{"formula": "CdHgSe2", "sg": "#156", "case": "pressure: 1 GPa", "xc": "rev-vdW-DF2", "average volume per atom [Å³ per atom]": 29.6}
{"formula": "Al2AsP", "sg": "#160", "xc": "DFT-PBEsol", "average volume per atom [Å³ per atom]": 21.7}
{"formula": "Cd2Hg2STe3", "sg": "#6", "case": "-1.2% (100) biaxial strain", "xc": "PBE+D3(BJ)", "average volume per atom [Å³ per atom]": 32.2}
{"formula": "HfRe2", "sg": "#194", "case": "-0.75% (0001) biaxial strain", "xc": "SevenNet-l3i5 (machine-learned potential)", "average volume per atom [Å³ per atom]": 17.4}
{"formula": "C2TaZr", "sg": "#123", "case": "-1.6% (001) biaxial strain", "xc": "DFT-PBEsol", "average volume per atom [Å³ per atom]": 11.4}
{"formula": "Ba3Zr2SnO9", "sg": "P4/mmm", "xc": "DFT-PBE", "average volume per atom [Å³ per atom]": 15.0}
{"formula": "Co5Ge2Si3", "sg": "P4/mmm", "case": "at 2 GPa", "xc": "PET-OMat-S (machine-learned potential)", "average volume per atom [Å³ per atom]": 11.4}
{"formula": "CdCl4Hg", "sg": "#12", "xc": "r2SCAN+D3(BJ)", "average volume per atom [Å³ per atom]": 25.3}
{"formula": "CoRuSi4", "sg": "#166", "case": "pressure: 16 GPa", "xc": "DFT-PBEsol", "average volume per atom [Å³ per atom]": 12.7}
{"formula": "O3PbZr", "sg": "#38", "xc": "DFT (LDA)", "average volume per atom [Å³ per atom]": 13.9, "experiment": "volume 14.36 Å³/atom (diffraction)"}
{"formula": "AsPTa2", "sg": "#44", "xc": "DFT-PBE", "average volume per atom [Å³ per atom]": 16.8}
{"formula": "face-centered cubic Re", "xc": "DFT-PBEsol", "average volume per atom [Å³ per atom]": 14.6, "experiment": "Re (P63/mmc): volume 14.71 Å³/atom (diffraction)"}
{"formula": "wurtzite AlAs", "sg": "#186", "case": "+3% (0001) biaxial strain", "xc": "PBE+D3(BJ)", "average volume per atom [Å³ per atom]": 23.9, "experiment": "unstrained AlAs (F-43m): volume 22.67 Å³/atom (diffraction)"}
{"formula": "Co9TaTiW", "sg": "#156", "case": "+1.2% uniaxial strain parallel to [0001]", "xc": "EAM (force field)", "average volume per atom [Å³ per atom]": 12.5}
{"formula": "CoNiRuSi6", "sg": "#107", "xc": "DFT-PBE", "average volume per atom [Å³ per atom]": 13.7}
{"formula": "CoGa2Mn3V2", "sg": "#160", "xc": "MACE-MPA-0 (machine-learned potential)", "average volume per atom [Å³ per atom]": 12.3}
{"formula": "GeN8Sn5", "sg": "#216", "xc": "PET-OMAD-S (machine-learned potential)", "average volume per atom [Å³ per atom]": 12.6}
{"formula": "Mo2N3W", "sg": "#164", "xc": "PET-OMat-S (machine-learned potential)", "average volume per atom [Å³ per atom]": 10.1}
{"formula": "Ca2RhVO6", "sg": "P4/mmm", "xc": "DFT-PBE", "average volume per atom [Å³ per atom]": 11.5}
{"formula": "PdPtSi2", "sg": "#31", "xc": "DFT-PBEsol", "average volume per atom [Å³ per atom]": 14.7}
{"formula": "CoAuIn2", "sg": "Cmmm", "case": "+2% biaxial strain in the (100) plane", "xc": "PET-OMat-S (machine-learned potential)", "average volume per atom [Å³ per atom]": 20.9}
{"formula": "Cd2CuMgS4", "sg": "#156", "xc": "DFT-PBEsol", "average volume per atom [Å³ per atom]": 22.1}
{"formula": "Ruddlesden-Popper O4Sr2Ti", "sg": "#139", "xc": "PET-OMat-S (machine-learned potential)", "average volume per atom [Å³ per atom]": 13.9, "experiment": "volume 13.58 Å³/atom (diffraction)"}
{"formula": "SSeZn2", "sg": "#115", "case": "+0.75% (110) biaxial strain", "xc": "PBE+D3(BJ)", "average volume per atom [Å³ per atom]": 21.1}